Calculated properties

Within r²SCAN, Ta$_{4}$BeGe (space group P4/mcc, no. 124) is found to have a bulk modulus of 209 GPa.

Sc2HfS4 (space group Cmmm) was studied in r²SCAN, where its bulk modulus equals 79 GPa.

Within r²SCAN, Ba$_{4}$ZnO (space group Cmcm, no. 63) is found to have a bulk modulus of 13 GPa.

Within r²SCAN+rVV10, WAl$_{15}$Bi$_{8}$As$_{8}$ (space group C2, no. 5) is found to have a bulk modulus of 60 GPa.

Within PBEsol, NaGaP (space group C2/m, no. 12) is found to have a bulk modulus of 41 GPa.

Ni$_{2}$V$_{2}$O$_{7}$ (space group P2$_{1}$/c, no. 14) was studied in r²SCAN+U, where its bulk modulus equals 116 GPa.

Within r²SCAN, rock-salt ScN (space group Fm-3m) (no spin) is found to have a bulk modulus of 213 GPa. In experiments on ScN (Fm-3m), the bulk modulus is 221 GPa (powder, synchrotron XRD in a diamond anvil cell to 53.9 GPa).

Within r²SCAN, CaIn$_{2}$O$_{4}$ (space group Fd$\bar{3}$m, no. 227) is found to have a bulk modulus of 137 GPa.

Si$_{2}$Se (space group Cmcm, no. 63) was studied in PBEsol, where its bulk modulus equals 32 GPa.

TbNiGe (space group Pnma, no. 62) was studied in r²SCAN, where its bulk modulus equals 111 GPa.

AlTi2O5 (space group Cmcm) was studied in r²SCAN+U, where its bulk modulus equals 201 GPa.

Within r²SCAN+rVV10, LaGaSi (space group I4$_{1}$md, no. 109) is found to have a bulk modulus of 83 GPa.

LuNbC$_{2}$ (space group R$\bar{3}$m, no. 166) was studied in r²SCAN, where its bulk modulus equals 222 GPa.

Within r²SCAN, CeNi$_{2}$Si$_{3}$ (space group I4/mmm, no. 139) is found to have a bulk modulus of 142 GPa.

AgAlSi3O8 (space group P-1) was studied in r²SCAN, where its bulk modulus equals 79 GPa.

Within r²SCAN+rVV10, MnIn$_{36}$Te$_{18}$Se$_{17}$ (space group P3m1, no. 156) is found to have a bulk modulus of 28 GPa.